When NbLiCs2S4 (space group Fddd, no. 70) is calculated with PBE, the mean atomic volume is 34.1 Å³ per atom. In experiments on NbLiCs2S4 (P-1), the volume is 30.37 Å³/atom (diffraction).
When Ga2MnN3 (space group Imm2, no. 44) is calculated with r²SCAN, the density is 5.66 g/cm³, the energy relative to the most stable decomposition products is 161 meV per atom, the cohesive energy Ec is 4.35 eV atom⁻¹ and the DOS at the Fermi level is 0.25 per eV per atom.
When HfTi2O2 (space group Cmmm) is calculated with r²SCAN, the magnetic moment per atom is 0.00 Bohr magnetons per atom.
We ran HSE06 on pyrite-type SiN2 and found that its calculated minimum direct energy gap is 7.32 eV.
When K5Ni2O6 (space group C2) is calculated with r²SCAN, the mean atomic volume is 19.0 Å³ per atom.
When Fe2MnC (space group Pnma, no. 62) is calculated with r²SCAN, the calculated energy gap is 0.00 eV.
When BaBe2B2O6 (space group Fddd, no. 70) is calculated with r²SCAN, the electronic part of the relative permittivity at the r²SCAN level is 2.82.
When MnGa4 (space group Im-3m) is calculated with r²SCAN, the largest local moment is 1.90 Bohr magnetons, the magnetization is 0.00 T, the absolute value of the spin polarization at EF is 0.0 % and the energy change from FM to the most stable non-FM ordering is -148 meV per magnetic atom. Experimentally, it has an ordered moment of 0.8 μB (cubic PtHg4 type, for Mn, 1.5 K, neutron powder diffraction).
We ran r²SCAN+U on Cr3Li5O8 (space group F222, no. 22) and found that its density is 3.96 g/cm³, its energy relative to the most stable decomposition products is 30 meV per atom and its DOS at the Fermi level is 0.21 per eV per atom.
When NbBa2TlO6 (space group C2/m, no. 12) is calculated with HSE06, the calculated energy gap is 3.62 eV.
When MoCl3 (space group Pnna, no. 52) is calculated with r²SCAN+U+rVV10, the mean atomic volume is 24.6 Å³ per atom. In experiments on MoCl3 (C2/c), the volume is 22.32 Å³/atom (diffraction).
When NaCl-type YAs is calculated with r²SCAN, the E_f is -1.82 eV atom⁻¹. Experiment gives it a formation enthalpy of -324 kJ/mol, or -1.68 eV/atom (298 K, thermochemical tables).
We ran HSE06 on KN3 (space group P4/mmm, no. 123) and found that its calculated energy gap is 4.87 eV.
We ran HSEsol on CdCa2As2 (space group Cmc2_1, no. 36) and found that its calculated minimum direct energy gap is 1.58 eV, its density is 4.58 g/cm³ and its energy relative to the most stable decomposition products is -51 meV per atom. Experiment gives CdCa2As2 (Cmc21) a band gap of 1.0 eV (UV/vis absorption).
When CrBO3 (space group C2/c, no. 15) is calculated with PBE, the E_f is -2.10 eV atom⁻¹.
We ran r²SCAN on UScO3 (space group Imma, no. 74) and found that its magnetic moment per atom is 0.60 Bohr magnetons per atom.
We ran r²SCAN on FeCaO3 (space group Im-3, no. 204) and found that its density is 4.52 g/cm³, its energy relative to the most stable decomposition products is 15 meV per atom, its cohesive energy Ec is 5.31 eV atom⁻¹ and its DOS at the Fermi level is 0.18 per eV per atom.
We ran r²SCAN on Ti2PoO6 (space group P-31m, no. 162) and found that its mean atomic volume is 11.9 Å³ per atom.
When SrSiN2 (space group P21/c) is calculated with PBE, the calculated energy gap is 3.11 eV. Measurements on SrSiN2 (P21/c) find an optical gap of 4.2 eV (roughly, at an unstated temperature).
When VPbO2F3 (space group Cc, no. 9) is calculated with PBE, the density is 3.60 g/cm³, the energy relative to the most stable decomposition products is 44 meV per atom and the cohesive energy Ec is 4.97 eV atom⁻¹.
When Co2AsO6 (space group P4_2/mnm, no. 136) is calculated with PBE, the density is 5.86 g/cm³, the energy relative to the most stable decomposition products is 1 meV per atom, the cohesive energy Ec is 4.54 eV atom⁻¹ and the DOS at the Fermi level is 0.39 per eV per atom.
We ran r²SCAN+rVV10 on KTl3Cl4 (space group Im-3m) and found that its E_f is -1.47 eV atom⁻¹.
We ran r²SCAN on ZnHgBaSb2 (space group Pnma, no. 62) and found that its E_f is -0.59 eV atom⁻¹.
When PbKPS4 (space group Pnma, no. 62) is calculated with r²SCAN+rVV10, the density is 3.77 g/cm³, the energy relative to the most stable decomposition products is -30 meV per atom and the cohesive energy Ec is 3.66 eV atom⁻¹. In the lab, PbKPS4 (orthorhombic) shows a density of 3.665 g/cm³ (single crystal, calculated from lattice parameters, X-ray).
We ran r²SCAN+rVV10 on Rb4OBr2 (space group I4/mmm) and found that its elastic shear modulus is 7 GPa and its Young's modulus E is 19 GPa.
When Mg2VO4 (space group Imma) is calculated with r²SCAN, the density is 3.70 g/cm³ and the cohesive energy Ec is 5.62 eV atom⁻¹. In the lab, Mg2VO4 (spinel, Fd-3m) shows a density of 3.66 g/cm³ (X-ray density).
When Hf2Ba3GeO9 (space group R-3m, no. 166) is calculated with r²SCANh, the magnetic moment per atom is 0.00 Bohr magnetons per atom.
We ran r²SCAN on SrZnC2O6 (space group R-3, no. 148) and found that its magnetic moment per atom is 0.00 Bohr magnetons per atom.
When BiRhBa (space group P6_3/mmc, no. 194) is calculated with PBE, the E_f is -0.47 eV atom⁻¹.
We ran HSE06 on SiBrF3 (space group R3m, no. 160) and found that its calculated minimum direct energy gap is 6.97 eV, its density is 1.71 g/cm³ and its energy relative to the most stable decomposition products is 21 meV per atom.
When Be6Nb2VN9 (space group P1) is calculated with r²SCAN, the cohesive energy Ec is 5.73 eV atom⁻¹.
We ran r²SCAN on OsV2Si (space group Ama2, no. 40) and found that its E_f is -0.56 eV atom⁻¹.